Calculated properties

Within r2SCAN+D3(BJ)-ATM, C5H11NO2 (P21/c) (at 4 GPa) is found to have a computed lowest direct bandgap of 6.344 eV.
Mg2Y2MnS6 (C2/m) was studied in r2SCAN meta-GGA, where its conduction-band effective mass equals 0.52 m_e.
Within MS2, LaNiAs2 (P4/nmm) is found to have a computed bandgap of 0.0 eV.
Within rSCAN, Ti3PtSi4 (Pm) (-0.75% uniaxial strain along [001]) is found to have a computed bandgap of 0.0 eV.
Experiment gives C20H20F6O4PS12 (P-1) a = 5.781, b = 9.22, c = 15.784 Å (single crystal, 293 K, single-crystal X-ray diffraction, on the paper's own axes). Within r2SCAN+D3(BJ), C20H20F6O4PS12 (P-1) (at 1.5 GPa) is found to have a unit-cell parameter a of 5.422 Å, a b lattice parameter of 8.538 Å, a c-axis length of 15.80 Å, a crystallographic density Dx of 2.092 g/cm^3, an average nearest-neighbor distance of 1.324 Å and a shortest O–neighbor distance in the first coordination shell of 1.391 Å.
Y3FeGa5 (P-62m) was studied in SOGGA, where its volume equals 19 A^3/atom.
ScTaN2O (P4mm) (at 10 GPa) was studied in HSE06 hybrid DFT, where its conduction-band effective mass equals 0.28 m_e.
Hf3ZrPd4Ge4 (Cm) (-1% uniaxial strain along [100]) was studied in PET-OMat-S (machine-learned potential), where its volume equals 18 A^3/atom.
Within DFT (PBEsol), ZrIr6Al (P4/mmm) (-1% uniaxial strain along [001]) is found to have a D(E) averaged from about 0.2 eV below to about 0.2 eV above EF of 0.836 states/eV per atom, a strain energy Es of 0.969 meV/atom and a tension-positive uniaxial stress of -2.330 GPa.
Within rVV10, V3Hf4Ga (Pmmm) (remark: doubtful) is found to have a ΔHf of 0.0 eV atom⁻¹.
Within optB86b-vdW, SnSi2 (P6/mmm) is found to have a volume of 20 A^3/atom.
Within r2SCAN meta-GGA, HgZnS2 (R3m) is found to have a computed bandgap of 0.8 eV.
Within r2SCAN meta-GGA, Mn2FePtPd2 (P4mm) (on the lattice of Mn2FePtNi2) is found to have a net magnetic moment μ of 2.1 μB/atom.
Within HSE06 hybrid DFT, In8Al2As8BiSb (Pm) is found to have a computed lowest direct bandgap of 0.167 eV.
HfZrPtS3Se3 (Cm) was studied in TASK, where its strong optical absorption onset E_onset at 10 μm⁻¹ equals 1.798 eV, its reflectance at 589 nm equals 34.61 %, its real part of the complex refractive index at 589 nm equals 3.627, its real part of the complex refractive index at 193 nm equals 2.099 and its Im(ñ) at 193 nm equals 1.785.
Within BLYP, HfPd (Pmma) is found to have a D(E) averaged from about 0.4 eV below to about 0.4 eV above EF of 0.899 states/eV per atom.
Experimentally, C24H56BiI9N4 (P-1) has an optical gap of 1.58 eV (absorption onset). Within DD-RSH-CAM, C24H56BiI9N4 (P-1) is found to have a computed lowest direct bandgap of 3.929 eV.
Within HSE06 hybrid DFT, Zr8NiPdGa2 (P422) is found to have a computed bandgap of 0.0 eV.
Sc2PSe (Pmmn) was studied in optPBE-vdW, where its D(E) averaged from about 0.2 eV below to about 0.2 eV above EF equals 0.367 states/eV per atom.
Within DFT (PBEsol), W3N (P6322) is found to have a volume of 13 A^3/atom.
Within r2SCAN+D3(BJ), ZrS3 (zirconium trisulphide) (Cmcm) (+0.5% uniaxial strain along [001]) is found to have a strain energy Es of 0.220 meV/atom and a tension-positive uniaxial stress of 0.717 GPa.
Within r2SCAN meta-GGA, Hf3NbC2Si2 (P3m1) is found to have a unit-cell parameter a of 3.238 Å, a c-axis length of 13.20 Å, a crystallographic density Dx of 9.816 g/cm^3 and an average nearest-neighbor distance of 2.375 Å.
In experiments on MoGe2 (I4/mmm), a = 3.31 Å (MoSi2 type, high-temperature phase) and the density is 8.91 g/cm³ (β, MoSi2 type, X-ray). β-molybdenum digermanide was studied in r2SCAN meta-GGA, where its unit-cell parameter a equals 3.320 Å, its c-axis length equals 8.192 Å, its crystallographic density Dx equals 8.872 g/cm^3, its average nearest-neighbor distance equals 2.665 Å, its shortest Mo–neighbor distance in the first coordination shell equals 2.696 Å and its distance from molybdenum to the furthest atom in its first coordination sphere equals 2.771 Å.
C2F6Se (P21/m) (at 3 GPa) was studied in rev-vdW-DF2 (remark: doubtful: two programs disagree under rev-vdW-DF2), where its volume equals 12 A^3/atom.